Simulation summary

With r2SCAN+rVV10, we obtain for Mg3Al14O24 in Cm a volumetric mass density of 3.62 g/cm3, a formation energy with respect to competing phases of 26 meV atom⁻¹ and an energy of cohesion of 6.39 eV/atom.
Calculations on Tl₂Cu₂S₃ in Pnma with HSE06 yield a calculated bandgap energy of 0.85 eV.
With HSE06, we obtain for Ta₃O₈ in Pmma a calculated bandgap energy of 0.00 eV.
Calculations on YTa₃N₆ in P2₁/m with r2SCANh yield a calculated bandgap energy of 1.38 eV.
Calculations on Nd2As4O9 in P-1 with r2SCAN yield a volume per atom of 15.9 Å³ per atom.
With G₀W₀@HSE06, we obtain for AgHg₂GaTe₄ in I4̄2m (start: HSE06) a lowest direct QP gap from one-shot GW starting from HSE06 of 0.76 eV and a smallest vertical gap relative to the band gap E_g, both from HSE06-based G₀W₀ of 0.00 eV.
With r2SCAN+rVV10, we obtain for Cs₂Li₂As in R3̄m a net magnetization of 0.00 μ_B/atom.
With the study of a defect in HSE06 (in r2SCAN's lattice), we obtain for a Cd atom occupying an Al lattice site (Cd_Al) in S12A7 (Sr₁₂Al₁₄O₃₃) in I4̄ a donor level below the CBM (HSE06) of 2.90 eV, an E_A − E_VBM of the defect (HSE06) of 0.86 eV and a min(E_T − E_V, E_C − E_T) for the deepest defect level in HSE06 of 0.86 eV.
With r2SCAN, we obtain for Cu6AlGe in Pmm2 a volume per atom of 12.2 Å³ per atom.
As measured, Bi2O2(TeO3) (Aem2) has a volume of 16.48 Å³/atom (diffraction). With r2SCAN+D4, we obtain for smirnite (Bi₂O₂(TeO₃)) a volume per atom of 16.4 Å³ per atom.
With r2SCAN, we obtain for Li₂Pt₃Si in R3̄m an E_form of -0.74 eV/atom.
With r2SCAN+rVV10, we obtain for Mg₄TeSe₂S in P4̄m2 a net magnetization of 0.00 μ_B/atom.
Calculations on Mg₇HgZn₅₆O₆₄ in Cm with r2SCAN yield an E_form of -1.75 eV/atom.
With r2SCAN, we obtain for the (0001) facet of SrLaGa₄ in P6/mmm a surface formation energy of 1.06 J m⁻².
With r2SCAN, we obtain for ScCoSi₃ in Cmmm an incompressibility of 139 GPa.
With HSE06, we obtain for CaLa₁₇Sc₆O₃₆ in P1 a volumetric mass density of 5.50 g/cm3 and a formation energy with respect to competing phases of 57 meV atom⁻¹.
With r2SCAN+rVV10, we obtain for NaPb₃Cl₇ in Cmcm a shear modulus of elasticity of 9 GPa and a Young's modulus of 26 GPa.
Calculations on Gd2ZrO5 in Pnma with HSE06 yield a calculated minimum direct energy gap of 5.43 eV.
Calculations on the (100) facet of Zn₂VN₃ in Cmc2₁ with r2SCAN+rVV10 yield an E_vac − E_VBM of 5.47 eV.
Calculations on the (113) facet of Hf₂Pt₉Cd in P4/mmm (slab: large) with r2SCAN yield a ΔE_C* (r2SCAN) of 1.46 eV, a ΔE_O* (r2SCAN) of -0.11 eV and a carbon adsorption energy minus oxygen adsorption energy with the r2SCAN meta-GGA functional of 1.577 eV.
Calculations on KNa₂ErI₆ in C2 with r2SCAN+rVV10 yield a volume per atom of 39.3 Å³ per atom.
Calculations on a neutral In vacancy in AgHg2InTe4 in I-42m with r2SCAN yield a change in net magnetic moment per vacancy of 0.00 μ_B.
With r2SCANh, we obtain for La17TmBi6O36 in P1 a volumetric mass density of 6.76 g/cm3 and a formation energy with respect to competing phases of 71 meV atom⁻¹.
With r2SCAN, we obtain for the (113̄) facet of Sc₂Ti₃Ge₄ in P2₁/c a work function φ of 3.88 eV.